BeCdPb₂Ti in P4/nmm
functional: PBEsol
remark: doubtful
mean density of states in a window of roughly ±0.2 eV centred on EF: 0.833 states/eV per atom

NaCl-type strontium selenide, under 4 GPa
functional: HSE06@PBE
calculated minimum direct energy gap: 3.638 eV
measured: SrSe (Fm-3m) at ambient pressure: smallest direct gap = 4.47 eV (single crystal, optical spectra)

GaAl6BN8 in P-42m
functional: PBE
remark: doubtful
hole effective mass (harmonic mean over directions): 1.181 m₀

BiO₃Sc in P6₃/mmc, under 9 GPa
functional: PBE
a: 3.665 Å
unit-cell parameter c: 12.53 Å
ρ: 6.880 g/cc
mean NN distance: 2.208 Å
mean Bi-site bond distance (CN = 5): 2.194 Å

ordered ZnS₀.₅Se₀.₅ in P3m1, P3m1 ordering, 25% unlike pairs
functional: PET-OMat-S (machine-learned potential)
energy measured from that of the P3m1 ordering with an unlike-pair fraction of 38%: -0.183 meV per atom

ordered Sn₀.₅Si₀.₅O₂ in P2
functional: PBEsol
conduction-band effective mass: 0.44 m₀

Co₆Fe₅Ti in P2/m
functional: LDA
magnetic moment: 1.76 Bohr magnetons per atom

ordered Si₂.₅Ge₀.₅N₄ in Pm
functional: HSE06+D3(BJ)
calculated minimum direct energy gap: 5.648 eV

Al₂As₃In₂P in Fmm2
functional: PET-OMat-S (machine-learned potential)
atomic volume: 25.6 Å³ per atom

ordered Zr₀.₅Ti₀.₅O₂ in I4₁/amd, +1.5% equibiaxial strain in (100)
functional: PBE
atomic volume: 12.8 Å³ per atom

CdIn in P6̄m2
functional: PBEsol+D3
remark: doubtful: it includes the strain energy of another functional's geometry
relative energy E_rel (reference: Cmmm structure): 4.85 meV per atom

In₃SSe₂ in Cm, -1% equibiaxial strain in (100)
functional: LDA
conduction-band effective mass: 0.07 m₀

VMoN2 in P-3m1
functional: PBE
mean density of states in a window of roughly ±0.2 eV centred on EF: 0.490 states/eV per atom
average vF: 4.782 10⁵ m/s

Ga₂Pb₂Te₅ in P3̄m1
functional: r²SCAN+rVV10
remark: doubtful: two programs disagree under rev-vdW-DF2
unit-cell parameter c: 17.66 Å

O₆PbSrTi₂ in Pmm2
functional: PBE
remark: doubtful
hole effective mass (harmonic mean over directions): 1.447 m₀

ordered Hf₀.₅Zr₀.₅Se₂ in I4̄m2, +3% [001] uniaxial strain
functional: r2SCAN
calculated minimum direct energy gap: 0.594 eV

ordered Si₀.₅Ge₀.₅ in P3m1, -2% [0001] uniaxial strain
functional: PET-OMAD-S (machine-learned potential)
min. optical phonon freq. at Γ (imag. as negative): 58.08 cm-1

Mo₃NbS₄Se₄ in P3m1, +4.5% equibiaxial strain in (0001)
functional: PBE+D3(BJ)
calculated E_gap: 0.00 eV

Eu₂InSi₂ in P4/mbm
functional: PBE+U
a: 7.336 Å
unit-cell parameter c: 4.727 Å

C₄Nb₃Zr in R3̄m
functional: r2SCAN
calculated E_gap: 0.00 eV

ordered Zr₀.₅Ti₀.₅Si₂ in Pmmn, +3% equibiaxial strain in (010)
functional: r2SCAN
a: 3.714 Å
cell parameter along the b axis: 3.563 Å
unit-cell parameter c: 14.68 Å
ρ: 4.297 g/cc
mean NN distance: 2.549 Å
shortest Si nearest-neighbour distance: 2.383 Å

BaHfO₆SrZr in P4₂/mmc
functional: SevenNet-l3i5 (machine-learned potential)
formation energy from the elements: -3.29 eV atom⁻¹

MgZn7S6Se2 in P3m1, +3% biaxial strain in the (0001) plane
functional: r2SCAN
hole effective mass (harmonic mean over directions): 0.477 m₀
energy difference ΔE with respect to the unstrained lattice: 15.70 meV per atom
⟨σ∥⟩ (tension positive): 3.983 GPa

ordered Al₀.₅In₀.₅N in P4/mmm
functional: PBEsol
hole effective mass (harmonic mean over directions): 0.410 m₀